Calculated properties

We ran PET-OMat-S (machine-learned potential) on TaNbP₈ (P4/mmm) and found that its bulk modulus K is 107 GPa.
When rock-salt YP (Fm-3m) is calculated with r²SCAN, the D(EF) is 0.074 states/eV per atom.
We ran GGA-PBEsol on MgZnW2O8 (P2) (-2% biaxial strain in the (001) plane) (remark: doubtful) and found that its hole effective mass (harmonic mean over directions) is 2.181 mₑ.
We ran GGA-PBEsol on Zr₂CO (P4/mmm) and found that its crystal density is 7.153 g/cm³, its mean NN distance is 2.299 Å, its lattice parameter a is 3.260 Å, its unit-cell parameter c is 4.598 Å and its mean bond length between the O site and its 6 nearest neighbours is 2.303 Å.
Experimentally, InGaP2 (phase not stated) has a band gap of 1.8 eV. When InGaP₂ (P3m1) is calculated with HSE06@PBE, the theoretical band gap is 1.4 eV.
We ran GGA-PBEsol on a 2D slab of P (elemental phosphorus) (uniaxially strained by +1.6% along a shortest lattice vector) and found that its lowest optical phonon frequency at Γ (imaginary shown as negative) is 103.8 cm⁻¹.
When TiIrCo₂Si₄ (Pm) (at a pressure of 12 GPa) is calculated with GGA-PBEsol, the largest Ti–ligand distance in the first coordination shell is 2.743 Å and the volumetric change is -5.266 %.
When C15 lanthanum dialuminide is calculated with GGA-PBEsol, the lowest optical phonon frequency at Γ (imaginary shown as negative) is 106.9 cm⁻¹.
Experiment gives MgZn3O4 (alloy, P63mc) a band gap of 3.83 eV (film, optical absorption). We ran LDA on MgZn₃O₄ (Pm) and found that its theoretical Eg (direct) is 1.197 eV.
When Ag₂BiSbO₆ (R3) is calculated with LDA, the atomic volume is 13 Å^3/atom.
We ran optB86b-vdW on CoCuSn₂ (P3̄m1) (ε_biax = -2.4% in the (112̄0) plane, all other strains zero) and found that its mean density of states in a window of roughly ±0.2 eV centred on EF is 0.603 states/eV per atom, its average vF is 5.730 10⁵ m/s, its strain energy is 16.55 meV per atom and its mean in-plane stress (negative in compression) is -6.518 GPa.
We ran mBJ on YSi₂NbO₈ (I4̄) and found that its hole effective mass (harmonic mean over directions) is 1.843 mₑ.
We ran PET-OMAD-S (machine-learned potential) on AgCd₂CCl (Imma) (Cm-ordered) and found that its ΔEf is 0.3 eV per atom.
We ran LDA on Fe2CoNi (P4/mmm) and found that its mean density of states in a window of roughly ±0.2 eV centred on EF is 1.131 states/eV per atom, its average vF is 3.016 10⁵ m/s, its spin polarization near EF is -32.77 % and its largest atomic spin magnetic moment is 2.470 Bohr magnetons.
When ScRu₃C (Pm3̄m) is calculated with GGA-PBE, the atomic volume is 14 Å^3/atom.
We ran GGA-PBE on InLiO (P4/mmm) and found that its mean density of states in a window of roughly ±0.2 eV centred on EF is 0.159 states/eV per atom.
When WMoO₄ (P6̄m2) is calculated with PBE+D3(BJ), the lattice parameter a is 2.823 Å, the unit-cell parameter c is 9.999 Å, the crystal density is 8.272 g/cm³ and the mean NN distance is 2.043 Å.
In experiments on unstrained MgSnN2 (alloy, Fm-3m), the band gap is 2.3 eV. When MgSnN2 (R3m) (+3% uniaxial strain along [0001], other dimensions held) is calculated with GGA-PBE, the theoretical band gap is 0.0 eV.
When VHfZrNbO₈ (I4̄) is calculated with r²SCAN, the largest atomic spin magnetic moment is 1.491 Bohr magnetons.
We ran GGA-PBE on HfZr3O8 (C2/c) and found that its atomic volume is 11 Å^3/atom.
We ran GGA-PBE on L12 Pt₃Mn (FM ordering) and found that its ΔEf is -0.3 eV per atom.
We ran GGA-PBEsol on NaLiNb₂O₆ (R3) (biaxially strained by +2% in the (112̄0) plane) and found that its theoretical band gap is 3.0 eV.
When a 2D slab of BiSbS₃ is calculated with GGA-PBE (remark: doubtful), the CBM depth below vacuum is 5.3 eV.
As measured, Nb2O5 (orthorhombic, Pbam) has a band gap of 3.5 eV. When Nb2O5 (Cmmm) is calculated with GGA-PBEsol, the theoretical Eg (direct) is 2.186 eV.
We ran GGA-PBEsol on L10 TiGa and found that its mean density of states in a window of roughly ±0.2 eV centred on EF is 0.702 states/eV per atom and its average vF is 4.234 10⁵ m/s.
When a sheet of HfZr3S8 is calculated with HSE06, the ionization potential (IP) is 7.0 eV.
We ran PW91 on WMo (Ama2) (remark: doubtful) and found that its mean density of states in a window of roughly ±0.2 eV centred on EF is 0.441 states/eV per atom.
We ran BLYP on CoIn₂Ni (P4/mmm) and found that its mean density of states in a window of roughly ±0.2 eV centred on EF is 0.597 states/eV per atom, its spin polarization near EF is -23.51 % and its largest atomic spin magnetic moment is 0.819 Bohr magnetons.
We ran PET-MAD-S 1.6 (machine-learned potential) on CsCl-type PdIn (biaxially strained by +2% in the (001) plane) and found that its atomic volume is 18 Å^3/atom.
When SnHfS₄ (Cmmm) is calculated with r²SCAN (remark: doubtful: it includes the strain energy of another functional's geometry), the ΔEf is -1.0 eV per atom.
We ran MACE-MPA-0 (machine-learned potential) on Sc₂LuAlO₆ (R3) (remark: without LO-TO splitting) and found that its highest-frequency Γ mode without LO–TO splitting is 634 cm⁻¹.
In the lab, HfO2 (phase not stated) shows a band gap of 6.07 eV. We ran GGA-PBE on HfO₂ (hafnium dioxide) (Pbca) and found that its theoretical band gap is 4.5 eV.